[MACE-MPA-0 (machine-learned potential)] Nb2BO [R-3m]: lowest zone-center optical phonon frequency (negative if imaginary) = 129.0 cm⁻¹
[MACE-MPA-0 (machine-learned potential)] cubic Al₄AsSb₃ [P4̄3m, No. 215]: G_H = 26.70 GPa, Young's modulus (Voigt–Reuss–Hill average) = 69.05 GPa, elastic stiffness c11 = 79.99 GPa, elastic stiffness c12 = 43.47 GPa, elastic stiffness c44 = 34.43 GPa
[LAK] orthorhombic GeO₆Si₂ [C222, No. 21], +3% biaxial strain in the (100) plane, other dimensions held: calculated E_g (direct) = 4.654 eV
[HSE06@PBE] monoclinic GeN₄Si₂ [Pm, No. 6], -1.6% biaxial strain in the (100) plane: calculated E_g (direct) = 5.073 eV
[r2SCAN meta-GGA] SrHfO3 [Cmcm]: ΔE (vs. P4/mbm phase) = -7.41 meV atom⁻¹
[SevenNet-0 (machine-learned potential)] Hf2TaTiSi4 [Pm]: mean atomic volume = 16.2 Å³/atom
[DFT (PBEsol)] GeSiO4 [P21/c]: calculated electronic band gap = 2.25 eV
[DFT-LDA] cubic K₂SiF₆ (potassium fluorosilicate) [Fm3̄m, No. 225] (remark: without LO-TO splitting): highest phonon wavenumber at q = 0 (without LO–TO splitting) = 747 cm⁻¹; vs observed: highest zone-centre phonon = 740 cm⁻¹ (powder, infrared absorption in Nujol mull)
[PBE+D3(BJ)] cubic STe₃Zn₄ [P4̄3m, No. 215], -2.4% biaxial strain in the (001) plane: hole effective mass (harmonic mean over directions) = 0.209 m_e, energy relative to the unstrained structure = 6.183 meV atom⁻¹, average in-plane normal stress (+ tensile, − compressive) = -1.827 GPa
[rVV10] WMo3S8 [P-6m2], -0.8% biaxial strain in the (0001) plane: a = 3.189 Å, c-axis lattice parameter = 24.97 Å, ρ_calc = 5.499 g/cc, average distance from each atom to its closest neighbor = 2.431 Å, shortest S–neighbor distance in the first coordination shell = 2.429 Å, longest S–X distance (X = first-shell neighbor) = 2.435 Å
[PBE+D3(BJ)] MgGeO3 [P4mm], at 1 GPa (remark: doubtful): hole effective mass (harmonic mean over directions) = 1.171 m_e
[HSE06@PBE] Al2SeS [P-6m2], +2.4% biaxial strain in the (0001) plane: calculated electronic band gap = 1.79 eV
[rev-vdW-DF2] monoclinic Mo₂Se₇TeW₂ [Pm, No. 6], -0.75% biaxial strain in the (100) plane: a = 6.920 Å, unit-cell parameter b = 3.309 Å, c-axis lattice parameter = 11.46 Å, ρ_calc = 8.156 g/cc, average distance from each atom to its closest neighbor = 2.551 Å, shortest Te–neighbor distance in the first coordination shell = 2.709 Å
[DFT (PBEsol)] rock-salt vanadium monocarbide [Fm3̄m, No. 225], +1.6% biaxial strain in the (001) plane: lowest zone-center optical phonon frequency (negative if imaginary) = 517.1 cm⁻¹
[LAK] KLaZr2O6 [I-42m]: calculated electronic band gap = 4.36 eV
[GW (G0W0 from LDA)] CdTe (cadmium telluride), -1.2% biaxial strain in the (001) plane: calculated E_g (direct) = 1.149 eV; vs observed: unstrained CdTe (cubic, F-43m): band gap = 1.45 eV
[GW (G0W0 from PBE)] w-boron nitride, +3% biaxial strain in the (0001) plane: calculated E_g (direct) = 9.620 eV; vs observed: BN (hexagonal (layered), P63/mmc): smallest direct gap = 6.42 eV (film, 300 K, photocurrent excitation spectroscopy)
[SCAN] orthorhombic IrMoPtW [Pmm2, No. 25]: mean atomic volume = 14.5 Å³/atom
[HSE06@PBE] cubic BaO₆SnSrZr [F4̄3m, No. 216], -1.2% biaxial strain in the (001) plane: calculated electronic band gap = 6.31 eV
[rev-vdW-DF2] hexagonal ReTe₄W [P6̄m2, No. 187], at 4.5 GPa: volumetric strain = -9.442 %
[DFT (PBE)] rhombohedral AgZn [R3̄m, No. 166]: mean density of states in a window of roughly ±0.2 eV centred on E_F = 0.273 states/eV per atom
[DFT-LDA] Ga2InBN4 [Cm]: calculated E_g (direct) = 1.256 eV
[optB88-vdW] orthorhombic GeO₈SiZr₂ [Cmmm, No. 65]: hole effective mass (harmonic mean over directions) = 1.771 m_e
[DFT (PBEsol)] orthorhombic indium monosulfide, started as P21/c: ρ_calc = 5.292 g/cc, average distance from each atom to its closest neighbor = 2.517 Å, a = 4.361 Å, unit-cell parameter b = 10.70 Å, c-axis lattice parameter = 3.950 Å, shortest In nearest-neighbor distance = 2.517 Å; vs observed: density = 5.18 g/cm³, a = 4.451, b = 10.65, c = 3.946 Å (orthorhombic, single crystal, 275 K, single-crystal X-ray diffraction, on the paper's own axes)
[DFT (PBEsol)] ZnTe [F-43m]: B_0 = 50 GPa; vs observed: bulk modulus = 51 GPa
[r2SCAN meta-GGA] monoclinic Ni₂PdPtSi₄ [Pm, No. 6], -3.6% biaxial strain in the (010) plane: mean density of states in a window of roughly ±0.2 eV centred on E_F = 0.296 states/eV per atom
[DFT (PBEsol)] Hf2TaNbC4 [C2/m], +3% biaxial strain in the (001) plane: mean atomic volume = 12.1 Å³/atom
[PET-MAD-S 1.6 (machine-learned potential)] tetragonal GaN₂Sc [P4/mmm, No. 123], on the lattice of ScAlN2 (remark: without LO-TO splitting): highest phonon wavenumber at q = 0 (without LO–TO splitting) = 632 cm⁻¹
[Stillinger-Weber (force field)] Zn3S2Te [I-4m2] (remark: without LO-TO splitting): highest phonon wavenumber at q = 0 (without LO–TO splitting) = 442 cm⁻¹
[MACE-MPA-0 (machine-learned potential)] orthorhombic CsCuI₃ [C222₁, No. 20] (remark: without LO-TO splitting): highest phonon wavenumber at q = 0 (without LO–TO splitting) = 199 cm⁻¹
[revTPSS] cubic CuIr [Pm3̄m, No. 221] (remark: doubtful: it includes the strain energy of another functional's geometry): ΔE (vs. P1̄ phase) = -201.6 meV atom⁻¹
[DFT (PBEsol)] Li2H6SeSO10 [P1]: B_0 = 18 GPa